Calculations on NiAg8 [I4/mmm, #139] with LDA yield a density of electronic states g(E) within roughly 0.2 eV on either side of the Fermi level of 0.321 states/eV per atom.
With MACE-MPA-0 (machine-learned potential), we obtain for SnYbLi [P-6m2, #187] a lowest zone-centre optic mode frequency (negative when imaginary) of 44.20 1/cm.
With r²SCAN, we obtain for ordered TaW0.5Mo0.5Co4 [P3m1, #156] a density of electronic states g(E) within roughly 0.4 eV on either side of the Fermi level of 1.125 states/eV per atom, a near-EF spin polarization of -26.03 %, a G_VRH of 81.40 GPa, a polycrystalline Young's modulus (Hill) of 216.6 GPa, an elastic tensor component C11 of 348.4 GPa and an elastic tensor component C12 of 174.7 GPa.
With GGA-PBEsol, we obtain for W2AlLiO8 [P-3m1, #164] a ΔEf of -2.35 eV atom⁻¹.
With GGA-PBEsol, we obtain for Hf3NbO8 [Cmmm] (+2% uniaxial strain along [001]) (remark: doubtful: a missing or small moment may come from starting with too little spin, or none) a density of electronic states g(E) within roughly 0.4 eV on either side of the Fermi level of 0.398 states/eV per atom.
Calculations on AlNiRu2 [P4/mmm, #123] with optPBE-vdW yield a density of electronic states g(E) within roughly 0.2 eV on either side of the Fermi level of 0.923 states/eV per atom, a mean Fermi velocity ⟨vF⟩ of 3.509 10⁵ m/s, a G_VRH of 107.1 GPa, a polycrystalline Young's modulus (Hill) of 276.3 GPa, an elastic tensor component C11 of 401.8 GPa and an elastic tensor component C12 of 76.63 GPa.
With GGA-PBEsol, we obtain for AlCu3Pt [Imm2, #44] (strained +2.25% in shear between [001] and [100]) a density of electronic states g(E) within roughly 0.2 eV on either side of the Fermi level of 0.311 states/eV per atom, a strain-induced change in total energy of 1.057 meV per atom and a τ of 1.188 GPa.
Calculations on Ru2LaGeSi [I4mm, #107] with WC (remark: doubtful: it includes the strain energy of another functional's geometry) yield a ΔEf of -0.79 eV atom⁻¹.
With GGA-PBEsol, we obtain for Os6BSi2 [P-62m, #189] a lowest zone-centre optic mode frequency (negative when imaginary) of 69.82 1/cm.
With r²SCAN, we obtain for AlCrF6 [Fm-3m, #225] (in the MoAlF6 lattice) a total magnetic moment per atom of 0.38 μB/atom.
With HSE, we obtain for PdHf [P4/nmm, #129] (+3% biaxial strain in (110), no Poisson relaxation) a density of electronic states g(E) within roughly 0.2 eV on either side of the Fermi level of 0.598 states/eV per atom, a mean Fermi velocity ⟨vF⟩ of 2.914 10⁵ m/s, a strain-induced change in total energy of 32.13 meV per atom and an average in-plane stress (σxx + σyy)/2 (tensile > 0) of 8.674 GPa.
With r²SCAN-L, we obtain for NpP [P-6m2, #187] a density of electronic states g(E) within roughly 0.2 eV on either side of the Fermi level of 1.802 states/eV per atom, a mean Fermi velocity ⟨vF⟩ of 1.310 10⁵ m/s, a near-EF spin polarization of 94.77 %, a largest atomic spin magnetic moment of 3.795 μ_B and an energy relative to the rock-salt phase of 334.5 meV per atom. Experiment gives NpP (Fm-3m) an ordered moment of 2.2 μB (for Np).
With HSE, we obtain for ScRhSi [Pnma] a calculated band-gap energy of 0.00 eV.
Calculations on MoPt2-type Pt2V with r²SCAN yield a volume per atom of 14.4 Å³ per atom. When Pt2V (Immm) is measured, the volume is 14.39 Å³/atom (diffraction).
With GGA-PBEsol, we obtain for KCs2SbF6 [Fm-3m, #225] a median photon energy hν for optical transitions of 10.82 eV.
Calculations on Ni6CoPd [Pmm2, #25] with MACE-MPA-0 (machine-learned potential) yield a lowest zone-centre optic mode frequency (negative when imaginary) of 122.5 1/cm.
Calculations on Co4FePtNi12 [P-1] (-1% uniaxial strain along [100]) with GGA-PBEsol yield a total magnetic moment per atom of 0.97 μB/atom.
Calculations on ordered Cd0.5Hg0.5Se0.25Te0.75 [P3m1, #156] with HSE yield a calculated band-gap energy of 0.33 eV.
With PET-OMat-S (machine-learned potential), we obtain for PbAu4 [I4/mmm, #139] a lowest zone-centre optic mode frequency (negative when imaginary) of 12.34 1/cm.
Calculations on SnHfPb2O6 [Fm-3m, #225] with r²SCAN (remark: doubtful) yield a directional harmonic mean hole mass ⟨1/mh*⟩⁻¹ of 0.838 m_0.
With GGA-PBEsol, we obtain for CdCN2 [R-3m] a conduction-band effective mass of 0.69 m_0.
With HSE, we obtain for CaAg6Ge2 [P4/mmm] (-1% biaxial strain in the (001) plane) a density of electronic states g(E) within roughly 0.2 eV on either side of the Fermi level of 0.238 states/eV per atom, a strain-induced change in total energy of 1.069 meV per atom and an average in-plane stress (σxx + σyy)/2 (tensile > 0) of -0.891 GPa.
With GGA-PBEsol, we obtain for ZnMn3SeTe3 [P3m1, #156] (in the Cd3ZnSeTe3 lattice) a total magnetic moment per atom of 1.87 μB/atom.
With AM05, we obtain for Bi3In5S3 [Pmm2, #25] (remark: doubtful: it includes the strain energy of another functional's geometry) a ΔEf of -0.14 eV atom⁻¹.
With TPSSh, we obtain for MgZn3STe3 [Amm2] (-2% uniaxial strain along [100]) a calculated smallest direct gap of 1.201 eV.
Calculations on chalcopyrite AlAgSe2 [I-42d, #122] (-0.8% axial strain in the [110] direction) with GGA-PBEsol yield a calculated smallest direct gap of 1.085 eV. Experimentally, unstrained AlAgSe2 (chalcopyrite, I-42d) has a band gap of 2.55 eV.
With r²SCAN, we obtain for ordered Sr0.5Ca0.5Y2O4 [Amm2, #38] (under biaxial strain of -1.2% in the (001) plane) a strain-induced change in total energy of 3.469 meV per atom and an average in-plane stress (σxx + σyy)/2 (tensile > 0) of -2.999 GPa.
With r²SCAN, we obtain for Li3PSe4 [Pmn21, #31] (-2.4% biaxial strain in (010), no Poisson relaxation) a calculated band-gap energy of 2.28 eV.
With rev-vdW-DF2, we obtain for WNbTe4 [Cm, #8] a calculated band-gap energy of 0.00 eV.
Calculations on Ni2Ir7 [P-31m, #162] with LDA yield a density of electronic states g(E) within roughly 0.2 eV on either side of the Fermi level of 1.275 states/eV per atom.
Calculations on Rh3Fe2Ge [P-3m1, #164] (in the Fe2Co3Ge lattice) with PBEsol+DMFT yield a maximum long-time d-shell magnetic moment in the paramagnetic phase of 2.640 μ_B and a largest instantaneous d-shell magnetic moment of 2.819 μ_B.
Calculations on θ-Al2O3 (ε = +3.6% along [100], all other strain components zero) with MACE-MPA-0 (machine-learned potential) yield a strain-induced change in total energy of 10.00 meV per atom and an applied uniaxial stress (σ > 0 for tension) of 8.928 GPa.